DFT results

At the HSE level, In3GaSe3S in P3m1 (-0.5% biaxial strain in the (0001) plane) shows a calculated band gap of 1.34 eV.

According to GGA-PBEsol, GaInO6Sc2 in R3 (-1.2% uniaxial strain along [11-20]) has a calculated band gap of 3.27 eV.

At the HSE06@PBE level, Al2LaO6Y in I-42m (+1.6% uniaxial strain along [100]) shows a calculated band gap of 5.50 eV.

In experiments on Ba2InTe5Y (Cmc21), the band gap is 1.36 eV (powder, diffuse reflectance). At the HSE06@PBE level, Ba2InTe5Y in Cmc2_1 shows a calculated band gap of 1.35 eV.

At the GGA-PBE level, Ge5Pb3 in Cm shows a calculated band gap of 0.00 eV.

Experiment gives HfO2 (amorphous) a band gap of 5.7 eV (electron energy loss spectroscopy). According to HSE, rutile hafnium oxide has a calculated band gap of 5.75 eV.

At the PBE+D3(BJ) level, IPSb2 in P3m1 shows a calculated band gap of 0.00 eV.

Measurements on InSe (R3m) find a band gap of 1.26 eV (300 K, Photoluminescence). At the HSE06@PBE level, γ-indium monoselenide in R3m shows a calculated band gap of 0.85 eV.

At the mBJ level, Al2O5Zr in Cmcm shows a calculated band gap of 5.82 eV.

In experiments on C (Fd-3m), the band gap is 5.4 eV (diamond, 0 K). According to GW (G0W0@PBE), C (carbon) in Fd-3m has a calculated band gap of 5.48 eV.

According to HSE06@PBE, Pb2ZrSnO6 in R3m has a calculated band gap of 4.37 eV.

According to SCAN, BaBiHfP in R3m has a calculated band gap of 0.00 eV.

According to revTPSS, CGe2Pb3 in P3m1 has a calculated band gap of 0.00 eV.

At the rVV10 level, AsGa2N3 in Imm2 (on the lattice of InGa2N3) (remark: doubtful: the gap is so narrow that the bands may be crossed or inverted) shows a calculated band gap of 0.10 eV.

At the GW (G0W0@PBE) level, Cd2SSe in P3m1 shows a calculated band gap of 1.53 eV.

According to rev-vdW-DF2, BrSbZn2 in P3m1 (+2% uniaxial strain along [1-100]) has a calculated band gap of 0.00 eV.

At the HSE06@PBE level, SnSi5C6 in P3m1 shows a calculated band gap of 1.59 eV.

According to RPBE, Ge2NiPd2Ru in P-6m2 (at 2.5 GPa) has a calculated band gap of 0.00 eV.

According to GGA-PBE, PdNiGe2 in Pmn21 (+3.6% biaxial strain in the (001) plane) has a calculated band gap of 0.00 eV.

According to GGA-PBEsol, CdMg3O4 in Pm-3m (-1.5% biaxial strain in the (111) plane, other dimensions held) has a calculated band gap of 1.08 eV.

Experiment gives unstrained TiO2 (anatase, I41/amd) a band gap of 3.2 eV. At the GGA-PBEsol level, anatase titanium dioxide in I4_1/amd (+2% biaxial strain in the (001) plane, other dimensions held) shows a calculated band gap of 2.00 eV.

In the lab, MgO3Zn2 (alloy, P63mc) shows a band gap of 3.99 eV (film, optical transmission). At the HSE06@PBE level, MgO3Zn2 in P3m1 shows a calculated band gap of 3.09 eV.

As measured, unstrained BaZrO3 (cubic perovskite, Pm-3m) has a band gap of 5.3 eV. At the GW (G0W0@PBEsol) level, cubic barium zirconate (+1.2% uniaxial strain along [111]) shows a calculated band gap of 4.70 eV.

According to GW (G0W0@PBE), Ti2SnO6 in C222 has a calculated band gap of 5.71 eV.

At the TPSS level, MnTiO3 (manganese titanate) in R3c (at 2 GPa) shows a calculated band gap of 1.44 eV.

At the HSE06@PBE level, HgI6Pb2 in P3m1 shows a calculated band gap of 1.89 eV.

According to HSE06@PBE, BrF5Li6 in P2/m (at 4 GPa) has a calculated band gap of 4.69 eV.

According to HSE06@PBE, HfS4Sn in P-3m1 has a calculated band gap of 1.84 eV.

When unstrained Ta2O5 (phase not stated) is measured, the band gap is 4.0 eV. At the GGA-PBEsol level, Ta2O5 (tantalum pentoxide) in Pmm2 (+3% biaxial strain in the (001) plane, other dimensions held) shows a calculated band gap of 1.80 eV.

In the lab, unstrained In2Ge2O7 (C2/m) shows a band gap of 4.43 eV. According to PBEsol0, cubic indium germanate (-1% biaxial strain in the (110) plane) has a calculated band gap of 3.83 eV.

At the GGA-PBE level, Bi2Ge2Te5 in Cm (-1% biaxial strain in the (100) plane) shows a calculated band gap of 0.28 eV.

According to LDA, Ga2Zr3 in P4/mbm (on the lattice of Nb3Ga2) has a calculated band gap of 0.00 eV.